DFT results

TM gives RbUO3 (space group Pm-3m) a formation energy per atom of -2.99 eV per atom. Experimentally, it has a formation enthalpy of -1521 kJ/mol (298.15 K, solution calorimetry).
r2SCAN+rVV10 gives La$_{12}$PdAuIn$_4$ (space group P-62m) a formation energy per atom of -0.50 eV per atom.
MS0 predicts that CsMnFeO$_6$ (space group P-31c) (remark: not the ground state; doubtful: it includes the strain energy of another functional's geometry) has a formation energy per atom of -1.37 eV per atom.
PBEsol gives ordered Cr$_2$Al$_{0.5}$Ga$_{0.5}$ (space group P4/nmm) a formation energy per atom of -0.09 eV per atom.
HSE06 predicts that LaTaN$_2$O (space group Fmmm) has a formation energy per atom of -2.09 eV per atom.
r2SCAN gives Cr$_3$Hf$_2$Ta$_3$C$_8$ (space group P2/m) (remark: doubtful: it includes the strain energy of another functional's geometry) a formation energy per atom of -0.52 eV per atom.
r2SCAN gives KCoC4O4 (space group I-4) a formation energy per atom of -0.90 eV per atom.
MS-PBEl gives Co$_2$Pt$_7$ (space group P-31m) (remark: doubtful: it includes the strain energy of another functional's geometry) a formation energy per atom of -0.14 eV per atom.
HSE06 predicts that KCaTa$_2$O$_6$ (space group Fm-3m) (remark: doubtful: it includes the strain energy of another functional's geometry) has a formation energy per atom of -2.85 eV per atom.
r2SCAN+rVV10 predicts that Sr$_4$Bi$_2$O (space group I4/mmm) (remark: doubtful: it includes the strain energy of another functional's geometry) has a formation energy per atom of -1.75 eV per atom.
PBEsol gives RhRuAl (space group Fmmm) a formation energy per atom of -0.18 eV per atom.
SOGGA gives CoMnNbSi2 (space group I-4m2, No. 119) (remark: not the ground state) a formation energy per atom of -0.51 eV per atom.
MACE-MPA-0 (machine-learned potential) predicts that Ag2TaNbO6 (space group R3) has a formation energy per atom of -2.04 eV per atom.
PBEsol gives Au$_2$CuSn (space group P4/mmm) a formation energy per atom of -0.02 eV per atom.
r2SCAN+rVV10 predicts that Ni$_2$PtAl$_3$ (space group P3m1) has a formation energy per atom of -0.36 eV per atom.
PBEsol gives BaCa$_2$ZnSnSiO$_8$ (space group P3) a formation energy per atom of -2.48 eV per atom.
LDA gives Tl$_2$CdTe$_2$ (space group P2$_1$/m) (remark: doubtful: it includes the strain energy of another functional's geometry) a formation energy per atom of -0.11 eV per atom.
PET-OMat-S+D3(BJ) (machine-learned potential) predicts that Li$_2$LaSbTe$_3$S (space group Pm) has a formation energy per atom of -1.04 eV per atom.
rMS-RPBEl predicts that HgSn$_4$Se$_5$ (space group R-3m) (remark: doubtful: it includes the strain energy of another functional's geometry) has a formation energy per atom of -0.25 eV per atom.
PET-OMat-S (machine-learned potential) gives Mn$_2$Au$_4$Zn$_3$ (space group C2/m) a formation energy per atom of -0.14 eV per atom.
MS-PBEl predicts that Ir$_3$CuAl$_4$ (space group Pmmm) (remark: doubtful: it includes the strain energy of another functional's geometry) has a formation energy per atom of -0.80 eV per atom.
HSE06 gives LuPd$_4$ (space group I4/m) a formation energy per atom of -0.84 eV per atom.
rev-vdW-DF2 gives SeS$_2$ (space group R-3m) a formation energy per atom of 0.14 eV per atom.
PBEsol predicts that Ba$_3$SrZn$_3$H$_{14}$ (space group P31m) has a formation energy per atom of -0.29 eV per atom.